At the DFT (r2SCAN) level, the (110) surface of CaGa2O4 (Pna21) shows a valence band maximum below the vacuum level of 6.1 eV.
At the r2SCANh level, TiGa₇Mg₁₅CuAg₈S₃₂ (P1) shows a cell volume per atom of 22 Å3/atom.
According to r2SCAN with the RPA's correction, a neutral O vacancy in Ca2PbSnSi2O10 (P-1) has an O vacancy formation energy with RPA correction of 2.81 eV.
At the hybrid DFT (HSE06) level, Cu₂SiTe₃ (Cc) shows a net spin moment of 0.0 μB per atom.
According to DFT (r2SCAN), the (001) surface plane of Na₃Ge₃TaSi₂O₁₄ (P1) has an E_surf of 1.0 J/m².
According to DFT (r2SCAN), the (101) surface plane of RbCdBr₃ (rubidium cadmium bromide) (Pnma) has an E_surf of 0.2 J/m².
According to DFT (r2SCAN), the (102) surface plane of GaCu₂O₄ (I4₁/amd) has an electron work function of 6.3 eV.
According to DFT (r2SCAN), Ge5TeS9 (P-4) has a cell volume per atom of 26 Å3/atom.
According to DFT (r2SCAN), the (211) surface plane of SnCd₉Mg₂₆Te₃₆ (P4̄m2) (remark: may be polar) has an E_surf of 0.6 J/m².
According to r2SCAN+rVV10, Sr3AlHO4 (I4/mcm) has a shear modulus G of 63 GPa and an E-modulus of 155 GPa.
According to DFT (PBEsol), Re₃Hf₃N (Fd3̄m) has an E_f of -0.8 eV/atom.
According to DFT (LDA), Hf₁₅CaC₈N₈ (Pm) has a shear modulus G of 204 GPa and an E-modulus of 488 GPa.
At the r2SCAN+U level, NiAs₂O₆ (P3̄1m) shows a shear modulus G of 96 GPa and an E-modulus of 244 GPa.
According to DFT (r2SCAN), Ca₂BaH₅F (P6̄2m) has a ρ_calc of 3.10 g/cm3, a signed distance to the hull of all other phases (positive above) of 63 meV atom⁻¹ and a cohesive energy of 3.28 eV/atom.
According to DFT (r2SCAN), Ni5Ta4O15 (R-3) has a shear modulus G of 70 GPa and an E-modulus of 186 GPa.
According to DFT (r2SCAN), Tl₁₂Sr₄Li (Im3̄m) has a shear modulus G of 13 GPa and an E-modulus of 35 GPa.
According to DFT (r2SCAN), the (0001) surface plane of SrSiC₃ (P6/mmm) has an E_surf of 0.4 J/m².
At the DFT (r2SCAN) level, the (001) surface of CuRu2Br6 (Cm) (slab: large) shows a H adsorption energy (r2SCAN) of 0.48 eV, an adsorption energy of CO calculated with the r²SCAN functional of -0.66 eV and a r²SCAN adsorption energy difference ΔE_H − ΔE_CO of 1.14 eV.
According to DFT (r2SCAN), AlPtPd₂Fe₂ (P2/m) has an E_f of -0.5 eV/atom.
At the r2SCAN with independent particles and HSE06's gap, at long wavelengths level, Sr₄Li₄Sb₃As (Pm) (gap: HSE06, wavelength: 589, thickness: 500) shows a zero-frequency IPA refractive index n(0) of 2.89 and an independent-particle birefringence Δn in the long-wavelength limit of 0.031.
According to r2SCAN+rVV10, GaNaGeSe₄ (I4̄) has a shear modulus G of 12 GPa and an E-modulus of 31 GPa.
According to r2SCAN+rVV10, Rb2S2 (P-62m) has a cell volume per atom of 34 Å3/atom. Experimentally, Rb2S2 (R-3m) has a volume of 39.38 Å³/atom (diffraction).
According to r2SCAN+U, AlNiTb₃O₇ (P6₃) (remark: 4f levels left out) has a computed band gap E_g of 3.5 eV.
At the DFT (r2SCAN) level, IrBi₁₈Y₅O₃₆ (P3̄) shows a cell volume per atom of 17 Å3/atom.